Simulation summary

* SrV2O6 (C2/m), no spin: r²SCAN+rVV10 volume 12.8 Å³ per atom [measured: SrV2O6 (Pnma): volume = 12.49 Å³/atom (diffraction)]